Simulation summary

GaAl2As3 in Imm2, (100) surface, 6.0 Å film
functional: PW91
theoretical E_g^dir: 0.657 eV

Yb2SO in P4/mmm
functional: PBE
remark: doubtful
cell volume per atom: 18.1 Å³ per atom

GaAlO3 in R-3
functional: PBE
formation energy from the elements: -2.41 eV/atom

ordered ZnS0.25Se0.75 in R3m, (11-20) surface, 3.9 Å film
functional: r2SCAN
remark: doubtful: it includes the strain energy of another functional's geometry
surface energy γ: 0.35 J/m2

ZrSSe in P63mc, neutral Se-on-Zr antisite, 24-atom cell, from the pure elements
functional: rev-vdW-DF2
E_form: 4.72 eV

delafossite PdCoO2, (11-20) surface, 7.0 Å film
functional: PBEsol
surface energy γ: 1.71 J/m2

Si6CN7 in P1, middle pair
functional: PW91
largest local magnetic moment (spin contribution): 0.586 μ_B

MnGe in P213, (001) surface, 9.4 Å film
functional: PBEsol
net magnetization: 1.03 Bohr magnetons per atom

GeSi3O8 in P2/m, Bi substituting for Si (site 2 of 2), 1 in 12
functional: r2SCAN
ΔE_sub: 9.34 eV

ordered In0.5Ga0.5Te in R-3m
functional: RPBE
cell volume per atom: 30.1 Å³ per atom

Sr2SnTiO6 in P4/mmm
functional: MACE-MPA-0 (machine-learned potential)
cell volume per atom: 13.0 Å³ per atom

TiMo in Cmmm, (100) surface, 6.4 Å film
functional: PET-OMat-S (machine-learned potential)
surface energy γ: 2.31 J/m2

BiSbSeTe2, V(Te)^× (next to 2 Bi and 1 Sb) in a sheet, 20-atom cell, from the pure elements
functional: r²SCAN+D3(BJ)
remark: doubtful: it includes the strain energy of another functional's geometry
E_form: 1.50 eV

GeBi2S2Te2 in R3m, two-dimensional (2D) nanosheet, 1 layer
functional: r²SCAN+rVV10
remark: doubtful: it includes the strain energy of another functional's geometry
formation energy from the elements: -0.15 eV/atom

Lu in P63/mmc, (0001) surface, 16.4 Å film
functional: revPBE
density of states N(E) averaged over approximately E_F ± 0.2 eV: 2.172 states/eV per atom

ordered Ge1.5Si1.5N4 in P-6, S(N) (next to 1 Ge and 2 Si), 1 in 24
functional: PBE
unit cell dimension a: 7.948 Å
length of lattice vector c: 3.062 Å
average distance from the impurity site to the 3 nearest atoms: 2.266 Å
change in average atomic volume: 3.282 %

rock-salt PbTe in Fm-3m, (001) surface, 9.8 Å film
functional: r2SCAN
remark: doubtful: it includes the strain energy of another functional's geometry
surface energy γ: 0.26 J/m2

ordered GeS0.25Se0.5Te0.25 in Pm
functional: rev-vdW-DF2
unit cell dimension a: 4.468 Å
b-axis lattice constant: 3.919 Å
length of lattice vector c: 11.01 Å

Al3Ta3N8 in Pm, V(Al)^× (site 3 of 3), 42-atom cell
functional: r2SCAN
net μ_spin per cell: 3 μ_B
largest local magnetic moment (spin contribution): 0.575 μ_B

ordered In0.5Al0.5P0.5As0.5 in Cm
functional: PBEsol
cell volume per atom: 24.1 Å³ per atom

zinc-blende Si0.5Ge0.5, (110) surface, 3.9 Å film, hydrogen-capped
functional: PW91
EA: 2.88 eV

ordered RuBr1.5I1.5 in Amm2, Cl(I) (site 2 of 2), 1 in 12
functional: PBE+D3(BJ)
unit cell dimension a: 5.949 Å
b-axis lattice constant: 11.49 Å
length of lattice vector c: 6.643 Å
average distance from the impurity site to the 2 nearest atoms: 2.373 Å
change in average atomic volume: -0.797 %

MnNi4 in I4/mmm
functional: PET-OMat-S (machine-learned potential)
formation energy from the elements: -0.01 eV/atom

LaTaO4 in C2/m
functional: SevenNet-0 (machine-learned potential)
cell volume per atom: 17.0 Å³ per atom
measured: LaTaO4 (Cmc21): volume = 13.61 Å³/atom (diffraction)

CeB6 in Pm-3m
functional: r2SCAN
remark: doubtful: it includes the strain energy of another functional's geometry
formation energy from the elements: -0.56 eV/atom
measured: formation enthalpy = -351.6 kJ/mol, or -0.5206 eV/atom (298 K)

InSc3O6 in R3
functional: r2SCAN
incompressibility: 186 GPa

Ga5P2As3 in R3m, (11-20) surface, 5.9 Å film
functional: PBE
EA: 4.75 eV

ordered Al0.75Ga0.25Te0.5Se0.25S0.25, two-dimensional (2D) nanosheet
functional: PBEsol
mean nearest-neighbour distance: 2.468 Å
distance between the outermost atomic planes: 5.293 Å
unit cell dimension a: 3.848 Å
b-axis lattice constant: 6.627 Å
average nearest-neighbor distance around Ga (CN = 4): 2.538 Å
average nearest-neighbor distance around Al (CN = 4): 2.526 Å

ordered HgSe0.5Te0.5 in P3m1, (11-20) surface, 9.1 Å film
functional: r2SCAN
remark: doubtful: it includes the strain energy of another functional's geometry
surface energy γ: 0.11 J/m2

Zr5C2N3 in R-3m, V(Zr)^× (site 3 of 3), 40-atom cell, from the pure elements
functional: PBE
E_form: 3.54 eV

pyrite-type NiS2 in Pa-3, Cl(S), 1 in 16
functional: PBEsol
unit cell dimension a: 5.530 Å
average distance from the impurity site to the 4 nearest atoms: 2.447 Å
change in average atomic volume: 0.489 %

TiNbO4 in I-4m2
functional: PBEsol
net magnetization: 0.09 Bohr magnetons per atom